Simulation summary

| formula | symmetry | case | theory | remark | result | experiment |
|---|---|---|---|---|---|---|
| tetragonal Ru5 Si4 Ta1 | P4/mmm, #123 | - | DFT-PBEsol | - | G_VRH 95.63 GPa; Hill Young's modulus EH 257.3 GPa; stiffness matrix element C11 496.4 GPa; stiffness matrix element C12 154.0 GPa; stiffness matrix element C13 190.3 GPa; stiffness matrix element C33 430.4 GPa | - |
| monoclinic ordered Sc2P0.5As0.5Bi | P2/m, #10 | - | DFT-PBEsol | - | formation enthalpy -1.09 eV/atom | - |
| rhombohedral K1 Li2 Sb1 | R3m, #160 | - | DFT (r2SCAN) | - | mass per unit volume 2.382 g cm⁻³; average distance from each atom to its closest neighbor 2.875 angstrom; lattice constant a 4.793 angstrom; lattice constant c 18.37 angstrom; mean distance between the antimony site and the 6 closest atoms 2.798 angstrom | - |
| tetragonal Co2 La2 O3 S2 | I4/mmm, #139 | - | DFT-PBEsol | not the ground state | formation enthalpy -1.96 eV/atom | - |
| trigonal Ba1 Ca2 Mg1 O8 Si2 | P-3, #147 | - | DFT (r2SCAN) | - | formation enthalpy -3.27 eV/atom | - |
| cubic Pb1 Pd1 Ti1 | F-43m, #216 | - | DFT (r2SCAN) | without LO-TO splitting | top zone-centre optical mode 200 1/cm | - |
| trigonal In2 S3 Y1 | P-3m1, #164 | - | DFT (r2SCAN) | - | atomic volume 24.7 Å3/atom | - |
| SrCaCu4Si4 | Cmmm | - | DFT (LDA) | - | formation enthalpy -0.45 eV/atom | - |
| tetragonal Ba1 Cd3 Pt1 | I4mm, #107 | - | SevenNet-l3i5 (machine-learned potential) | - | stiffness matrix element C44 18.54 GPa; Poisson's ratio from the Hill-averaged bulk and shear moduli 0.356; polycrystalline P-wave velocity 2.746 km/s; polycrystalline transverse sound velocity 1.296 km/s; ΘD (elastic) 145.2 K | - |
| hexagonal C2 N4 V1 Zr5 | P-6m2, #187 | - | DFT-PBEsol | - | atomic volume 11.5 Å3/atom | - |
| cubic ZrN | - | (110) biaxial strain, ε = +0.8% | DFT-PBEsol | - | atomic volume 11.9 Å3/atom | unstrained ZrN (Fm-3m): volume 11.99 Å³/atom (diffraction) |
| tetragonal Al1 As2 B1 | P-4m2, #115 | (001) biaxial strain, ε = +0.5% | mBJ+SOC | - | calculated minimum direct band gap 1.230 eV | - |
| LaGaSiN | P4/nmm | - | PET-OMat-S (machine-learned potential) | without LO-TO splitting | top zone-centre optical mode 799 1/cm | - |
| VAg | P4/nmm | - | DFT-PBEsol | without LO-TO splitting | top zone-centre optical mode 305 1/cm | - |
| hexagonal Cu1 La1 Ni1 Si1 | P6_3mc, #186 | with the lattice vectors of SrNiCuSi | DFT-PBEsol | - | phonon-limited basal-plane resistivity at room temperature 33.25 μΩ cm; ρph(300 K) along c 74.58 μΩ cm; electron-phonon interaction constant lambda 0.681; mean free path of electrons at room temperature 3.558 nm | - |
| trigonal As1 Li1 Sn1 | P3m1, #156 | with the lattice vectors of LiSnP | r2SCAN+rVV10 | - | average distance from each atom to its closest neighbor 2.647 angstrom; mean distance between the arsenic site and the 6 closest atoms 2.648 angstrom | - |